DFT results

Crystal	Symmetry	System	experiment	Theory	Remark	Result
YZr₂N₃	I4/mmm, No. 139	-	-	HSE06 hybrid DFT	-	average volume per atom 12.6 Å3/atom
Hg₂TeSe	Pmn2₁, No. 31	-	-	HSE12s+SOC	-	calculated energy band gap 0.63 eV
YBiO₃	R3̄, No. 148	under 2 GPa	-	DFT (PBEsol)	-	static dielectric constant ε0 26.6
BaSrZn2SiGe	P3m1	-	-	HSE06 hybrid DFT	-	calculated energy band gap 0.00 eV
YCoF₆	R3̄, No. 148	constrained to the InCoF₆ lattice	-	r2SCAN meta-GGA	-	largest local spin magnetic moment μ_spin 3.212 μ_B
MgWRh2	P4/mmm	+1.5% biaxial strain in the (100) plane	-	HSE06 hybrid DFT	without LO-TO splitting	top zone-centre optical mode 271 cm⁻¹
BaMgCu₂P₂	P3̄m1, No. 164	under biaxial strain of +0.5% in the (112̄0) plane	-	BEEF-vdW	-	calculated energy band gap 0.00 eV
MgV₂Ga₄	I4/mmm, No. 139	-	-	r2SCAN-L	-	DOS within ~0.2 eV of EF 0.473 states/eV per atom
ScAgZnAl	F4̄3m, No. 216	-	-	DFT (PBEsol)	-	bulk modulus B 101 GPa
In2Ga3Al2Sb7	R3m	-	-	HSE06 hybrid DFT	-	calculated minimum vertical band gap 0.437 eV
GST124	R3m, No. 160	-	-	r2SCAN+rVV10+SOC	-	calculated energy band gap 0.00 eV
anti-Ruddlesden–Popper Ca4As2O	I4/mmm	-	-	evGW0@r2SCAN	-	calculated energy band gap 2.43 eV
RbLaIn₂I₆	R3, No. 146	-	-	r2SCAN meta-GGA	-	hole effective mass (harmonic mean over directions) 0.767 mₑ
silicon phosphide	C2/m, No. 12	-	SiP (Cmc21): volume = 20.64 Å³/atom (293 K, diffraction)	r2SCAN+D3(BJ)	-	average volume per atom 20.4 Å3/atom
HfNbZn₂	Fm3̄m, No. 225	-	-	DFT-LDA	-	DOS within ~0.2 eV of EF 1.034 states/eV per atom; average Fermi velocity 2.473 10⁵ m/s
Cs₂K₂OCl₂	I4/mmm, No. 139	-	-	HSE06 hybrid DFT	-	calculated minimum vertical band gap 2.509 eV